Calculations on CdSnP2 [P-4m2] (at 2 GPa) with GGA-PBE yield a lattice constant a of 4.115 Å, a lattice constant c of 5.990 Å, a density of 4.798 g/cm³, a mean distance to the nearest neighbour of 2.544 Å and a mean distance from the Sn site to its 4 nearest neighbours of 2.543 Å. Experiment gives CdSnP2 (chalcopyrite, I-42d) at ambient pressure a density of 4.853 g/cm³ (X-ray).

With GW (G0W0@PBE), we obtain for HfGeO₄ (hafnium germanate) [Cmmm] a calculated band gap of 3.13 eV.

With PET-MAD-S 1.6 (machine-learned potential), we obtain for TiSi (titanium monosilicide) [Pm3̄m] a formation energy of -0.34 eV per atom. In experiments on TiSi (orthorhombic, Pnma), the formation enthalpy is -39.2 kcal/mol.

Calculations on rock-salt SrO [Fm-3m] with PBE+SOC yield a calculated smallest direct gap of 3.393 eV. When it is measured, the smallest direct gap is 5.79 eV (at X, at an unstated temperature, by optical measurements, on a single crystal).

With PET-MAD-S 1.6+D3(BJ) (machine-learned potential), we obtain for Si₂N₂O (disilicon dinitride oxide) [Cmc2₁] a volume of 11.8 Å³ per atom. As measured, it has a volume of 11.81 Å³/atom (diffraction).

With MACE-MPA-0 (machine-learned potential), we obtain for CoAg₂Al₃ [P3m1] (uniaxial strain ε = -2% along [11̄00]) an energy relative to the unstrained cell of 1.907 meV/atom and a uniaxial stress, positive in tension of -1.989 GPa.

With GGA-PBEsol, we obtain for NbAs (niobium arsenide) [I4₁md] a bulk modulus of 178 GPa. In experiments on it, the bulk modulus is 180 GPa (tetragonal, high-pressure XRD).

Calculations on a sheet of P (+1.6% uniaxial strain along a shortest lattice vector, other dimensions held) with r²SCAN yield an electron affinity of 4.11 eV.